monoclinic Hg6SeSTe4 [C2]
functional: r²SCAN
volume: 31.1 Å³ per atom

Mg4TeSe3 [Pm-3m], +2% biaxial strain in the (111) plane
functional: r²SCAN
volume: 22.7 Å³ per atom

Ag$_{2}$P [Fm$\bar{3}$m]
functional: HSE06
volume: 18.6 Å³ per atom

Na$_{2}$YBiTe$_{4}$ [P2/m]
functional: PET-MAD-S 1.6 (machine-learned potential)
volume: 32.4 Å³ per atom

Ba$_{2}$Zn$_{4}$Al$_{2}$SiGe [Amm2]
functional: r²SCAN
volume: 21.7 Å³ per atom

Pt$_{2}$NiIn [P4/mmm]
functional: PET-OMat-S (machine-learned potential)
volume: 15.5 Å³ per atom

YScSeS [Cm]
functional: PET-OMat-S (machine-learned potential)
volume: 21.1 Å³ per atom

delta-TaNO
functional: rev-vdW-DF2
volume: 13.2 Å³ per atom
experimental value: TaNO (P21/c): volume 10.76 Å³/atom (diffraction)

KLaGeF$_{6}$ [P3]
functional: HSE06
volume: 16.0 Å³ per atom

Ga$_{2}$AlPAs$_{2}$ [Cm]
functional: MACE-MPA-0 (machine-learned potential)
volume: 22.6 Å³ per atom

LaIr$_{2}$Ga$_{2}$ [I4/mmm]
functional: HSE06
volume: 18.8 Å³ per atom

Cd$_{3}$Zn$_{2}$STe$_{4}$ [Cm], (010) in-plane biaxial strain of -1.2%
functional: PET-MAD-S 1.6 (machine-learned potential)
volume: 29.9 Å³ per atom